First-principles data

r²SCAN run on YNiAu [P21/c], (001) surface, 6.8 Å film finished: average nearest-neighbour interatomic distance = 2.548 Å, film thickness t from the outermost nuclear positions = 5.957 Å, smallest interatomic separation = 2.306 Å
PBEsol run on Ba2YS3 [P-3m1], (10-10) surface plane, 14.4 Å thin film finished: E_surf = 0.78 J/m²
r²SCAN run on Ca2Ni3GaGe4 [P-4m2], Ni_Ge⁰ center (site 2 of 3), 30-atom supercell, referenced to the pure elements finished: energy of formation = 0.83 eV
r²SCAN run on WRu3 [I4/mmm], (100) surface, 5.7 Å film finished: E_vac − EF = 4.72 eV
OFR2 run on SnGe15 [P-42m], In_Ge center (site 1 of 6), 6.67% In doping finished: density of states N(E) averaged over approximately EF ± 0.4 eV = 0.157 states/eV per atom
r2SCAN+SOC run on TaSeTe [P3m1], sheet, 2 layers finished: theoretical band gap = 0.00 eV
r²SCAN run on Sr2Au2Bi [P4/mbm], In_Au center, sublattice concentration 1/12 finished: ΔE_sub = 0.65 eV
PBEsol run on RhAgAuZn3 [I4/mmm] finished: K0 = 144 GPa
r²SCAN run on FeRh4ZnIn2 [P4/mmm] finished: E_form = -0.44 eV per atom
r²SCAN run on RhAl3 [P63/mmc], (11-20) surface plane, 8.5 Å thin film finished: density of states N(E) averaged over approximately EF ± 0.2 eV = 0.279 states/eV per atom
r2SCAN+rVV10 run on 1T-SiTe2 [P-3m1], Re substituting for Si, 25% Re finished: density of states N(E) averaged over approximately EF ± 0.4 eV = 0.615 states/eV per atom
r²SCAN run on Tl3OAt [P63/mmc], V_At⁰ center, 30-atom supercell, referenced to the pure elements finished: energy of formation = 2.77 eV
HSE06 run on TiHf2NbO8 [Cmmm] (remark: doubtful: it includes the strain energy of another functional's geometry) finished: E_form = -3.25 eV per atom
LDA run on SnSSe [R3m], Br_Se center (site 2 of 2), sublattice concentration 1/8 finished: theoretical width of the largest electronic gap close to EF = 0.416 eV, theoretical energy gap between occupied and unoccupied states = 0.000 eV [measured: SnSSe (alloy, P-3m1): band gap 1.59 eV (nanostructure, diffuse reflectance)]
SevenNet-l3i5 (machine-learned potential) run on Mg4ZnSTe4 [P1] finished: volume per atom = 31.1 Å3/atom
LDA run on Ga2S3 (digallium trisulfide) [Cmc21] (remark: doubtful: it includes the strain energy of another functional's geometry) finished: E_form = -0.72 eV per atom [measured: Ga2S3 (Cc): formation enthalpy -516.3 kJ/mol (298 K)]
PET-OMat-S (machine-learned potential) run on åkermanite-type Sr2CuSi2O7, Li_Cu center, sublattice concentration 1/4 finished: ΔE_sub = -2.47 eV
r²SCAN run on La4Pd2Ag5 [P2/m] finished: volume per atom = 25.0 Å3/atom
r²SCAN run on Zn2SeTe [P3m1], V_Zn⁰ center (site 6 of 8), 48-atom host supercell finished: mean outward displacement of first-shell atoms from the defect site = -0.203 Å, greatest distance moved by any host atom = 0.209 Å
BEEF-vdW run on VMo2 [Cmcm], Vac_V⁰ center, 36-atom host supercell, Mo-rich regime (remark: doubtful: it includes the strain energy of another functional's geometry) finished: energy of formation = 3.28 eV
r2SCAN+D3(BJ) run on HfZr3S3Se5 [Cm], Bi_Zr center (next to 2 S and 4 Se), sublattice concentration 1/6 finished: lattice parameter along the a axis = 25.22 Å, lattice parameter b = 3.775 Å, unit-cell parameter c = 6.520 Å, avg. dopant–NN distance (6 neighbors) = 2.778 Å, relative change in volume per atom = 2.384 %
v2-sregTM run on fcc Ir [Fm-3m], (311) surface, 13.9 Å film finished: density of states N(E) averaged over approximately EF ± 0.2 eV = 1.128 states/eV per atom
TM run on InGa4As2Sb3 [I-4m2], (1 0 0) surface plane, 4.3 Å thin film finished: electron affinity χ = 4.03 eV
N12 run on MgSc2Br6 [C2/m], two-dimensional (2D) nanosheet, 1L finished: density of states N(E) averaged over approximately EF ± 0.2 eV = 0.690 states/eV per atom